cubic Ti₂C | PET-OMat-S (machine-learned potential) | volume 13.4 Å³ per atom
TiNiSi₂ (space group P4/mmm), ε_biax = +3% in the (001) plane | LDA | lowest optical phonon at the zone centre (negative if imaginary) 106.0 cm⁻¹
rock-salt LiCl (space group Fm-3m), +2% uniaxial strain along [111], other dimensions held | BLYP | energy relative to the unstrained cell 1.091 meV/atom | uniaxial stress, positive in tension 1.190 GPa
SrTiO₃ (space group P4mm), ε_biax = +0.8% in the (001) plane | PBE | electron effective mass 0.58 electron masses; vs measured: SrTiO3 (Pm-3m): electron mass = 1.5 mₑ (a cyclotron mass, at a low temperature, by quantum oscillations, on electron-doped single crystals)
Ga₂Al₂SbPAs₂ (space group Fmm2) | PBE0@PBE | calculated band gap 2.10 eV
RuNiSi₄ (space group R3̄m) | r²SCAN | density of states within about 0.2 eV of the Fermi level 0.326 states/eV per atom
Laves phase KBi₂ | revPBE (remark: doubtful) | density of states within about 0.2 eV of the Fermi level 0.616 states/eV per atom
HgPNI2 (space group Amm2), at 2 GPa | LDA (remark: doubtful: the k-points may have missed a band edge, or a crossing of bands) | electron effective mass 0.66 electron masses